DFT results

formula; symmetry; case; lab value; functional; result
Ba3 Cs2 O14 P4; P212121; -; a = 9.017, b = 9.606, c = 18.689 Å (296 K, diffraction, on the paper's own axes); optB88-vdW; "unit-cell parameter a 9.024 Å; cell length b 9.584 Å; lattice parameter c 18.781 Å"
alpha-Fe2O3; R-3c; -; smallest direct gap 2.58 eV (corundum, photoelectrochemical spectral response); r2SCAN0; calculated smallest direct band-gap energy E_g,dir 4.91 eV
β-lead(IV) oxide; P42/mnm; -; volume 13.88 Å³/atom (diffraction); RPBE; V/N 15.3 A^3/atom
molybdenum germanide (Mo5Ge3); P63/mcm; -; -; revPBE+D3; V/N 14.8 A^3/atom
indium monobromide; Cmcm; -; volume 32.67 Å³/atom (diffraction); PBE0; V/N 33.9 A^3/atom
lanthanum copper oxysulfide; P4/nmm; -; band gap 3.1 eV (ZrCuSiAs type, direct); r2SCANh; calculated smallest direct band-gap energy E_g,dir 2.73 eV
Na3VB6O13; P212121; on the r2SCAN structure; -; r2SCANh; calculated smallest direct band-gap energy E_g,dir 4.78 eV
monazite-type lanthanum orthovanadate; -; -; volume 13.91 Å³/atom (diffraction); LAK; V/N 14.3 A^3/atom